indite (FeIn2S4) (+3.6% [001] uniaxial strain) was studied in HSE, where its net moment equals 0.57 μB/atom. In the lab, AlAs (F-43m) shows a smallest direct gap of 3.01 eV (300 K). wurtzite AlAs (space group P6_3mc) was studied in HSE06@PBE, where its computed smallest direct gap equals 2.487 eV. rutile HfO2 was studied in mBJ, where its mean electron mass equals 0.88 m_e. Within PET-OMAD-S (machine-learned potential), SiGeC4P8 (space group P-43m) is found to have an energy of formation of 1.44 eV/atom. As measured, unstrained NaFeF3 (Cmcm) has a volume of 11.95 Å³/atom (300 K, diffraction). Within MACE-MPA-0 (machine-learned potential), NaFeF3 (space group Cmcm) (biaxially strained by +0.5% in the (010) plane) is found to have a volume of 12.9 Å³/atom. Within GGA-PBEsol, Pb3S2Se (space group P-3m1) is found to have a shear modulus (Hill average) of 31.91 GPa, a Young's modulus (Hill average) of 80.81 GPa, an elastic constant C11 of 98.28 GPa, an elastic constant C12 of 29.93 GPa and an elastic constant C13 of 44.88 GPa. Experiment gives unstrained TiS2 (P-3m1) a volume of 19.14 Å³/atom (diffraction). Within GFN1-xTB (tight binding), TiS2 (space group P-3m1) (+1.5% biaxial strain in the (0001) plane) (remark: doubtful: it relaxed to a cell whose proportions differ from the given one's by over 8%) is found to have a volume of 17.7 Å³/atom. Co4AgCu3 (space group I4/mmm) (+2.4% [001] uniaxial strain) was studied in optB86b-vdW, where its density of states within about 0.2 eV of the Fermi level equals 1.037 states/eV per atom, its spin polarisation near the Fermi level equals -71.07 % and its largest spin moment on one atom equals 1.715 μB. CsAuTe (space group Pmma) (-3.6% biaxial strain in (001), no Poisson relaxation) was studied in GGA-PBEsol, where its mean distance to the nearest neighbour equals 2.961 Å, its shortest distance from Au to its first shell of neighbours equals 2.618 Å and its longest distance from Au to its first shell of neighbours equals 2.618 Å. Ba2ZnWO6 (space group Fm-3m) (-2.4% uniaxial strain along [110]) was studied in WC, where its mean electron mass equals 1.41 m_e. As measured, W (Im-3m) has a shear modulus of 161 GPa (bcc), a Young's modulus of 400 GPa (wire), a C11 of 533 GPa (bcc) and a C12 of 203 GPa (cubic, single crystal, 298 K). W (space group Im-3m) was studied in GGA-PBE, where its density of states within about 0.2 eV of the Fermi level equals 0.447 states/eV per atom, its mean Fermi velocity equals 7.998 10⁵ m/s, its shear modulus (Hill average) equals 149.9 GPa, its Young's modulus (Hill average) equals 386.5 GPa, its elastic constant C11 equals 514.0 GPa and its elastic constant C12 equals 200.8 GPa. Within GGA-PBE, HfZr3C4 (space group C2/m) (biaxially strained by +1.5% in the (010) plane) is found to have a volume of 13.2 Å³/atom.